First-principles data

Q: What does LAK give for Mn2SiO4 [Pnma]?
A: The spin magnetic moment of Mn is 4.25 μB.
As measured, it has an ordered moment of 4.33 μB (tephroite, single crystal, for Mn, 20 K, M2 site, antiferromagnetic component, in applied magnetic field, polarized neutron diffraction).

Q: What does B3LYP give for Sm₂Mn₃Sb₄S₁₂ [C2/m] (remark: 4f levels left out)?
A: The theoretical VBM–CBM gap is 2.55 eV.
Measurements on it find an optical gap of 1.5 eV.

Q: What does DFT-PBE give for BaV₂O₅(SeO₃) [Pnma]?
A: The E_form is -2.15 eV/atom.

Q: What does BLYP give for hexagonal CdSe?
A: The E_form is -0.68 eV/atom.
In experiments on it, the formation enthalpy is -144.4 kJ/mol (298 K, third-law analysis of optical vapour pressures and published emf data).

Task: estimate the optB86b-vdW result for B4C [Cm].
Answer: theoretical minimum vertical gap between the valence and conduction bands 3.15 eV
Experiment gives B4C (rhombohedral, R-3m) a band gap of 2.1 eV (298 K, listed as direct).

Q: What does optB86b-vdW give for BaCuTeF [P4/nmm]?
A: The E_form is -2.02 eV/atom.

Task: estimate the DFT-r2SCAN result for Ni₂P [P-62m].
Answer: length of lattice vector a 5.816 Å and unit cell dimension c 3.365 Å
Experiment gives it a = 5.86, c = 3.37 Å (C22 type).

Task: estimate the revPBE+D3 result for C15 YbAl₂.
Answer: V/N 19.2 Å³ per atom

Task: estimate the BEEF-vdW result for Ag₂MoO₄ [Fd-3m] (remark: without LO-TO splitting).
Answer: highest Γ-point phonon frequency 829 cm-1
As measured, Ag2MoO4 (Fd-3m) has a highest zone-centre phonon of 872 cm⁻¹ (powder, 295 K, micro-Raman).

Q: What does r2SCAN0 give for LaCoGe₃ [I4mm]?
A: The spin magnetic moment of Co is 1.03 μB.

Task: estimate the r2SCAN, corrected for spin-orbit coupling result for tetragonal WSi2 [I4/mmm].
Answer: E_form -0.29 eV/atom
Experimentally, it has a formation enthalpy of -91.8 kJ/mol.

Q: What does PBEsol+U give for spinel ZnCr₂O₄ (remark: of the electrons alone, at long wavelengths, on the crystal relaxed again in that)?
A: The refractive index n is 2.26.

Task: estimate the PBE0 result for monoclinic NiP₂ [C2/c].
Answer: E_form -0.51 eV/atom
As measured, NiP2 (C2/c) has a formation enthalpy of -40 kcal/mol (298 K).

Task: estimate the vdW-DF-cx result for AuGa₂ [Fm-3m].
Answer: E_form -0.21 eV/atom

Task: estimate the optB86b-vdW result for cubic Laves phase YIr₂.
Answer: V/N 17.8 Å³ per atom
Experimentally, YIr2 (Fd-3m) has a volume of 17.58 Å³/atom (diffraction).

Task: estimate the r2SCAN+rVV10 result for LaVO₄ [P2₁/c].
Answer: V/N 13.8 Å³ per atom
In experiments on it, the volume is 13.90 Å³/atom (293 K, diffraction).